First-principles data

tin vanadium selenide (Sn$_{2}$VSe$_{6}$), two-dimensional (2D) nanosheet by BLYP -> net spin moment 0.10 μ_B/atom
lutetium yttrium nickel antimonide (LuY$_{2}$Ni$_{3}$Sb$_{3}$) (P3m1) by GGA-PBE (remark: doubtful: the gap is so narrow that the bands may be inverted) -> average electron effective mass 0.75 m₀
silver magnesium antimonide (AgMgSb) (P4/nmm), using the KMgSb cell parameters by GGA-PBE -> average nearest-neighbor distance ⟨d$_{NN}$⟩ 2.895 Å, average nearest-neighbor distance at the 9-coordinate Ag site 3.153 Å
Pt-Cu-Al compound PtCu$_{5}$Al$_{2}$ (R$\bar{3}$m) by GGA-PBEsol -> density of states N(E) averaged over approximately E$_{F}$ ± 0.2 eV 0.262 states/eV per atom
Ga2InN3 (Immm) by GGA-PBEsol -> K$_{0}$ 206 GPa
cubic PbTiO3 (Pm-3m) by r2SCAN meta-GGA -> lowest optical phonon frequency at Γ (imaginary shown as negative) -170.4 cm⁻¹, direction-averaged optical dielectric constant 7.586, zero-frequency electronic refractive index (directional average) 2.754, signed birefringence (n$_{ε}$ − n$_{ω}$) 0.000 [observed: PbTiO3 (P4mm): electronic permittivity 6.25; PbTiO3 (tetragonal, P4mm): refractive index 2.75 (at 589 nm)]
CsGeClI$_{2}$ (Pmmm) by RPBE+D3 -> average electron effective mass 0.76 m₀
palladium iridium germanide (PdIr$_{3}$Ge$_{4}$) (Pm) by PET-OMat-S (machine-learned potential) (remark: without LO-TO splitting) -> highest Γ-point phonon frequency 250 cm⁻¹
PbSiGe2 (P-4m2), +1% uniaxial strain along [110] by GGA-PBEsol -> V/N 26.0 Å³ per atom
manganese zinc selenide (MnZnSe$_{2}$) (P3m1) by r2SCAN meta-GGA -> highest spin moment of any atom 4.413 μB
scandium yttrium aluminum oxide (ScYAl$_{2}$O$_{6}$) (P4/mmm) by MACE-MPA-0 (machine-learned potential) (remark: without LO-TO splitting) -> highest Γ-point phonon frequency 841 cm⁻¹
molybdenum niobium nitride (MoNbN$_{2}$) (P$\bar{6}$m2) by GGA-PBE -> density of states N(E) averaged over approximately E$_{F}$ ± 0.2 eV 0.481 states/eV per atom, ⟨v$_{F}$⟩ 3.694 10⁵ m/s
magnesium silicon phosphide (Pna2$_{1}$) by vdW-DF-cx -> V/N 21.3 Å³ per atom [observed: MgSiP2 (I-42d): volume 20.65 Å³/atom (diffraction)]
zincblende scandium nitride (F$\bar{4}$3m) by GGA-PBEsol -> K$_{0}$ 149 GPa [observed: ScN (Fm-3m): bulk modulus 221 GPa (powder, synchrotron XRD in a diamond anvil cell to 53.9 GPa)]
tin disulfide, two-dimensional (2D) nanosheet by PW91 -> calculated bandgap 1.55 eV
cesium sodium cobalt fluoride (Cs$_{2}$NaCoF$_{6}$) (R$\bar{3}$m), -0.5% biaxial strain parallel to (0001) by GGA-PBEsol -> highest spin moment of any atom 2.985 μB, strain energy 0.201 meV/atom, average in-plane stress (tensile positive) -0.349 GPa